Computed values

Task: estimate the HSEsol result for TaScMg₂O₆ in R3.
Answer: theoretical smallest direct gap 6.086 eV

Q: What does PBEsol+D3(BJ) give for Li₂HPSe₄ in P1?
A: The theoretical smallest direct gap is 1.798 eV.

Q: What does HSE give for Pb₄BaSe₅ in Immm?
A: The theoretical smallest direct gap is 1.536 eV.

Q: What does rev-vdW-DF2 give for alpha-carbon monoxide (uniaxial [001] strain of -1.2%)?
A: The theoretical smallest direct gap is 5.792 eV.

Task: estimate the PBE0 result for Zr₄Sr₃BaO₁₂ in P4̄2m (biaxially strained by -0.5% in the (001) plane).
Answer: theoretical smallest direct gap 5.911 eV

Q: What does mBEEF give for Pd₂TeSeS₂ in P1 (biaxially strained by +1% in the (001) plane)?
A: The theoretical smallest direct gap is 0.742 eV.

In the lab, GaS (P63/mmc) shows a smallest direct gap of 3.05 eV.
Q: What does TASK give for GaS in Pnnm?
A: The theoretical smallest direct gap is 3.271 eV.

Task: estimate the r2SCAN+D3(BJ) result for cyclododecasulfur (sulphur) (biaxially strained by +3% in the (001) plane).
Answer: theoretical smallest direct gap 2.640 eV

Q: What does HSE give for lead(II) molybdate in I4₁/a (P = 16 GPa)?
A: The theoretical smallest direct gap is 3.098 eV and the mh* (harmonic average over directions) is 0.952 m_0.

Task: estimate the rev-vdW-DF2 result for SnCdSi₂O₆ in R3̄.
Answer: theoretical smallest direct gap 1.440 eV

Q: What does HSE06@PBE give for lead zinc tungstate in Fm3̄m (lattice fixed to that of Ba₂ZnWO₆)?
A: The theoretical smallest direct gap is 3.845 eV.

Task: estimate the SCAN result for MgCdSe₂ in P3m1.
Answer: theoretical smallest direct gap 1.712 eV

Task: estimate the r²SCAN result for Ga₂Sr₃As₄ in C2/c (biaxially strained by +1.6% in the (100) plane).
Answer: theoretical smallest direct gap 1.193 eV

Q: What does HSE06+D3 give for C7H6ClN3O4S2 in P1 (+1.5% biaxial strain in the (001) plane)?
A: The theoretical smallest direct gap is 4.614 eV.

Task: estimate the DFT-LDA result for C8H6BrN in P-1.
Answer: theoretical smallest direct gap 3.460 eV

Task: estimate the r2SCAN+D3(BJ) result for helium in Fm3̄m (P = 4 GPa).
Answer: theoretical smallest direct gap 20.48 eV